DFT results

* hexagonal Nb2RuAg3 in P63/mmc, #194: HISS (remark: without LO-TO splitting) top zone-centre optical mode 357 1/cm
* hexagonal Co7Ni in P-6m2, #187: MACE-MPA-0 (machine-learned potential) (remark: without LO-TO splitting) top zone-centre optical mode 257 1/cm
* Nb4Cu3Rh in Pmmm: DFT-PBEsol (remark: without LO-TO splitting) top zone-centre optical mode 263 1/cm
* rhombohedral Zn2Hg3SSe4 in R3m, #160: MACE-MPA-0 (machine-learned potential) (remark: without LO-TO splitting) top zone-centre optical mode 254 1/cm
* La2SiBr2 in P-3m1: r²SCAN+D3(BJ) (remark: without LO-TO splitting) top zone-centre optical mode 285 1/cm
* trigonal In2AlSbAs2 in P-3m1, #164: PET-OMAD-S (machine-learned potential) (remark: without LO-TO splitting) top zone-centre optical mode 218 1/cm
* triclinic Na4AlGa3O8 in P1, #1: MACE-MPA-0 (machine-learned potential) (remark: without LO-TO splitting) top zone-centre optical mode 768 1/cm
* orthorhombic In5P2Sb3 in Immm, #71: DFT-PBEsol (remark: without LO-TO splitting) top zone-centre optical mode 224 1/cm
* rhombohedral In2B2Al3P7 in R3m, #160: GFN1-xTB (tight binding) (remark: without LO-TO splitting) top zone-centre optical mode 659 1/cm
* LuF3 in Pm-3m: DFT-PBEsol (remark: without LO-TO splitting) top zone-centre optical mode 434 1/cm [lab value: LuF3 (Pnma): highest zone-centre phonon 528 cm⁻¹ (295 K, polarized Raman)]
* tetragonal WZnSi2 in I-4m2, #119: SevenNet-0 (machine-learned potential) (remark: without LO-TO splitting) top zone-centre optical mode 345 1/cm
* AlAuB4 in P6/mmm: MACE-MPA-0 (machine-learned potential) (remark: without LO-TO splitting) top zone-centre optical mode 577 1/cm
* hexagonal Fe6AlGe in P-6m2, #187, FM state: DFT-PBEsol (remark: without LO-TO splitting) top zone-centre optical mode 368 1/cm
* orthorhombic Ti5CrMn6 in Immm, #71: MACE-MPA-0 (machine-learned potential) (remark: without LO-TO splitting) top zone-centre optical mode 282 1/cm
* trigonal Ta2W3C2N3 in P3m1, #156: MACE-MPA-0 (machine-learned potential) (remark: without LO-TO splitting) top zone-centre optical mode 476 1/cm
* monoclinic ZrTiMoO6 in Cm, #8: PET-OMat-S (machine-learned potential) (remark: without LO-TO splitting) top zone-centre optical mode 756 1/cm
* monoclinic TaZrW2C4 in P2/m, #10: DFT-PBEsol (remark: without LO-TO splitting) top zone-centre optical mode 704 1/cm
* rhombohedral Rb3K2LiBi2 in R-3m, #166: PET-OMat-S+D3(BJ) (machine-learned potential) (remark: without LO-TO splitting) top zone-centre optical mode 442 1/cm
* tetragonal Sr5Ag in P4/mmm, #123: DFT-PBEsol (remark: without LO-TO splitting) top zone-centre optical mode 117 1/cm
* cubic TiAuF6 in Fm-3m, #225: PET-MAD-S 1.6 (machine-learned potential) (remark: without LO-TO splitting) top zone-centre optical mode 626 1/cm
* Sr2Cd3ZnGa4 in P-4m2: PET-OMat-S (machine-learned potential) (remark: without LO-TO splitting) top zone-centre optical mode 180 1/cm
* monoclinic BaSiSe3 in C2/m, #12: PET-OMat-S (machine-learned potential) (remark: without LO-TO splitting) top zone-centre optical mode 452 1/cm
* CdHgSTe in P3m1, +1% biaxial strain in the (11-20) plane: DFT-PBEsol (remark: without LO-TO splitting) top zone-centre optical mode 237 1/cm
* monoclinic NiAgRu3 in Cm, #8: MACE-MPA-0 (machine-learned potential) (remark: without LO-TO splitting) top zone-centre optical mode 194 1/cm
* trigonal Hf3Ti3CN2 in P31m, #157: DFT-PBEsol (remark: without LO-TO splitting) top zone-centre optical mode 624 1/cm
* monoclinic Co8Rh3 in C2/m, #12: SevenNet-0 (machine-learned potential) (remark: without LO-TO splitting) top zone-centre optical mode 259 1/cm
* cubic NpAl3 in Pm-3m, #221, [110] axis strained uniaxially by +3%: hybrid DFT (HSE06) (remark: not the ground state; doubtful; without LO-TO splitting) top zone-centre optical mode 264 1/cm
* Cs2SO3 in P-3m1: PET-OMAD-S (machine-learned potential) (remark: without LO-TO splitting) top zone-centre optical mode 927 1/cm
* orthorhombic TaRh2B4 in Immm, #71: SevenNet-0 (machine-learned potential) (remark: doubtful: it relaxed to a cell whose proportions differ from the given one's by over 8%; without LO-TO splitting) top zone-centre optical mode 628 1/cm
* tetragonal ZrTlAl2 in P4/mmm, #123: hybrid DFT (HSE06) (remark: without LO-TO splitting) top zone-centre optical mode 273 1/cm
* tetragonal Ta2MoCo6Al3 in P4/mmm, #123: EAM (force field) (remark: doubtful: it relaxed to a cell whose proportions differ from the given one's by over 8%; without LO-TO splitting) top zone-centre optical mode 292 1/cm
* monoclinic Rh2NiCu5 in C2/m, #12: PET-OMat-S (machine-learned potential) (remark: without LO-TO splitting) top zone-centre optical mode 272 1/cm